DFT results

When Sn6H14O5 [C2, No. 5] (at 3 GPa) is calculated with DFT-r2SCAN, the computed smallest direct gap is 1.789 eV. We ran DFT-r2SCAN on GeSi3C3 [R3m, No. 160] (at 5 GPa) and found that its change in volume is -3.865 %. We ran DFT-HSE06 on PtCoLa2C [P4/mmm, No. 123] and found that its energy of formation is -0.46 eV/atom. When La2Rh4FeBi3 [P-4m2] is calculated with DFT-HSE06 (remark: not the ground state), the volume is 22.0 Å³/atom. We ran DFT-PBEsol on HgCr2O4 [I41/amd] (-1% biaxial strain in the (100) plane) and found that its largest spin moment on one atom is 2.315 μB, its energy relative to the unstrained cell is 1.552 meV/atom and its mean in-plane stress, positive in tension is -2.169 GPa. In experiments on HgCr2O4 (Fd-3m), the ordered moment is 1.74 μB (for Cr, assuming a single magnetic phase, at a low temperature, by neutron diffraction, on a polycrystal). We ran DFT-r2SCAN on Pb7Fe7F34 [C2/m, No. 12] (remark: not the ground state) and found that its energy of formation is -2.60 eV/atom. When Al4Cu3Ru [P4/mmm, No. 123] is calculated with TM, the energy of formation is -0.33 eV/atom. When ZnBr2 [I-42d, No. 122] is calculated with GAM, the volume is 33.1 Å³/atom. In the lab, ZnBr2 (I41/acd) shows a volume of 29.42 Å³/atom (diffraction). We ran DFT-HSE06 on ordered In0.6Al0.4P0.6As0.4 [R3m, No. 160] (at 1 GPa) and found that its computed smallest direct gap is 1.548 eV. When CH3N3O2S [P-1, No. 2] (+3% uniaxial strain along [001]) is calculated with rVV10 (remark: doubtful), the hole mass (harmonic mean over directions) is 4.958 m_e. When Ni3Pd2Co2 [Imm2, No. 44] is calculated with EAM (force field) (remark: without LO-TO splitting), the top optical phonon is 273 cm-1. When PbZn2O3 [Immm] is calculated with DFT-r2SCAN (remark: doubtful), the hole mass (harmonic mean over directions) is 0.939 m_e. We ran PET-MAD-S 1.6+D3(BJ) (machine-learned potential) on ordered Mg0.25Hg0.5Zn0.25Te [R3m, No. 160] (R3m order with 10% unlike pairs) and found that its energy of formation is -0.49 eV/atom. When Pd3Rh2 [R-3m, No. 166] (+1.6% uniaxial strain along [1-100]) is calculated with DFT-r2SCAN, the volume is 14.6 Å³/atom. When MnGe4Se5 [I4, No. 79] is calculated with PBEsol+DMFT (remark: not the ground state), the largest lasting moment of a d shell in the paramagnet is 4.761 μB and the largest instantaneous moment of a d shell is 4.787 μB. We ran MACE-MPA-0 (machine-learned potential) on ordered ZnGa0.5Al0.5 [Pmma, No. 51] and found that its energy of formation is 0.03 eV/atom. We ran DFT-r2SCAN on NiPtCa2O6 [R-3, No. 148] and found that its volume is 10.9 Å³/atom. We ran DFT-PBEsol on CaRb2F2I2 [I4/mmm, No. 139] and found that its elastic Debye temperature is 190.8 K. We ran MACE-MPA-0 (machine-learned potential) on Co4VTi3 [P4/mmm, No. 123] and found that its volume is 13.0 Å³/atom. We ran DFT-PBEsol on ordered NaLiSe0.5Te0.5 [P4mm, No. 99] and found that its mean electron mass is 0.25 m_e. When Eu2PBr [R-3m, No. 166] (+2% uniaxial strain along [11-20]) is calculated with BEEF-vdW, the mean Fermi velocity is 0.459 10⁵ m/s, the spin polarisation near the Fermi level is 98.66 % and the largest spin moment on one atom is 6.620 μB. When ordered HgSe0.125Te0.875 [Pmm2, No. 25] is calculated with DFT-r2SCAN, the shear modulus (Hill average) is 13.35 GPa, the Young's modulus (Hill average) is 36.13 GPa, the Poisson's ratio (Hill average) is 0.353, the longitudinal speed of sound in a polycrystal is 2.764 km/s, the transverse speed of sound in a polycrystal is 1.317 km/s and the elastic Debye temperature is 135.2 K. We ran rVV10 on C18H10Te2 [P21/c, No. 14] and found that its lowest optical phonon at the zone centre (negative if imaginary) is 28.91 cm⁻¹. We ran rVV10 on Sc2SeTe2 [R-3m] and found that its elastic constant C33 is 50.01 GPa, its elastic constant C44 is 14.19 GPa and its Poisson's ratio (Hill average) is 0.243. We ran DFT-r2SCAN on HfAgBaNaS4 [P-42c, No. 112] and found that its median energy of the optical transitions is 5.993 eV. We ran DFT-PBEsol on ordered CuAl0.5Ga0.5O2 [R-3m, No. 166] and found that its static permittivity is 10.1. When beta-GaSe (+2% uniaxial strain along [11-20]) is calculated with HSE06+D3, the computed band gap is 1.74 eV. In experiments on unstrained GaSe (P63/mmc), the band gap is 2.01 eV (295 K, photoluminescence peak). We ran rev-vdW-DF2 on Co2CuAl [P4/mmm] (remark: doubtful: it includes the strain energy of another functional's geometry) and found that its energy of formation is -0.15 eV/atom. We ran DFT-r2SCAN on CuCd2AlTe4 [I-42m] and found that its shear modulus (Hill average) is 19.14 GPa, its Young's modulus (Hill average) is 50.61 GPa, its elastic constant C11 is 62.95 GPa, its elastic constant C12 is 38.41 GPa and its elastic constant C13 is 39.79 GPa. We ran DD-r²SCANH on AlCuS2 [P42/m, No. 84] and found that its computed band gap is 5.21 eV. As measured, AlCuS2 (chalcopyrite, I-42d) has a band gap of 3.49 eV (300 K, direct, electroreflectance). We ran optB88-vdW on Cu3Mo [P63/mmc, No. 194] and found that its density of states within about 0.2 eV of the Fermi level is 0.805 states/eV per atom. When SnCs2O2 [P-1, No. 2] (on the lattice of Cs2PbO2) is calculated with DFT-PBEsol, the mean electron mass is 0.80 m_e.